Calculated properties

With PBEsol, we obtain for In₃BSb₄ (No. 38) a formation energy from the elements of 0.22 eV atom⁻¹. With MACE-MPA-0 (machine-learned potential), we obtain for the Au-Bi compound Au₃Bi (No. 59) a volume per atom of 21.6 Å^3/atom. Calculations on D019 Ti₃In (No. 194) (-0.5% (0001) biaxial strain) with PET-OMat-S (machine-learned potential) yield a volume per atom of 18.1 Å^3/atom. Calculations on the magnesium zirconium telluride MgZrTe₂ (No. 194) with SOGGA11 yield a bulk elastic modulus of 68 GPa. With rVV10, we obtain for C14H10Sb4 (P-1) (remark: doubtful: the k-mesh, or the interpolation on it, may be too coarse) a Voigt–Reuss–Hill shear modulus of 9.65 GPa and an aggregate Young's modulus Y (VRH) of 24.81 GPa. With OFR2, we obtain for the Ru-Ag-Cu compound RuAgCu₂ (No. 10) (+3.6% (001) biaxial strain) an average DOS within approximately ±0.2 eV of the Fermi level of 0.555 states/eV per atom, an average vF of 4.365 10⁵ m/s, an E_strain of 35.96 meV atom⁻¹ and an average in-plane stress (tensile positive) of 10.83 GPa. With r2SCAN+rVV10, we obtain for In2O3 (Cmc21) (+3% biaxial strain in the (001) plane, other dimensions held) (remark: doubtful) a reciprocal of the direction-averaged inverse hole effective mass of 2.393 m₀. In the lab, Li2ZnGeSe4 (Pc) shows a volume of 23.15 Å³/atom (296 K, diffraction). Calculations on Li₂ZnGeSe₄ (No. 121) with HSE06 yield a volume per atom of 23.1 Å^3/atom. In experiments on C2H6Zn (P21/c), the volume is 10.61 Å³/atom (150 K, diffraction). With rVV10, we obtain for C₂H₆Zn (No. 14) (remark: doubtful: two programs disagree under rVV10) a volume per atom of 9.6 Å^3/atom. Calculations on C₉H₉ClO₃ (No. 4) (under 1.5 GPa) with r²SCAN (remark: doubtful: the k-points may have missed a band edge, or a crossing of bands) yield an electron effective mass of 5.85 m₀. Calculations on Zr3Bi2Sn (Cmcm) with PBEsol (remark: without LO-TO splitting) yield an ω_max(Γ) of 199 1/cm. With SevenNet-l3i5 (machine-learned potential), we obtain for TaNiGa (P-62m) (remark: doubtful: it relaxed to a cell whose proportions differ from the given one's by over 8%) a Voigt–Reuss–Hill shear modulus of 36.77 GPa, an aggregate Young's modulus Y (VRH) of 103.5 GPa, a C11 of 208.9 GPa, a C12 of 160.3 GPa, a C13 of 181.8 GPa and a C33 of 245.3 GPa. Calculations on Nb4Au3 (P6/mmm) with r²SCAN yield a bulk elastic modulus of 192 GPa. Experiment gives BiSBr (Pnma) a smallest direct gap of 1.97 eV (nanostructure, diffuse reflectance). Calculations on demicheleite-(Br) (BiSBr) with PBE0@PBE yield a calculated smallest direct gap of 3.498 eV. With PBEsol+DMFT, we obtain for the hafnium niobium sulfide HfNbS₄ (No. 164) a largest local d moment surviving at long times in the paramagnet of 0.229 Bohr magnetons, a largest instantaneous d-shell moment m_inst of 1.684 Bohr magnetons and a QP mass enhancement of 1.168. With HSE06, we obtain for the tin cadmium sulfide Sn₃CdS₄ (No. 215) a calculated band gap of 0.73 eV.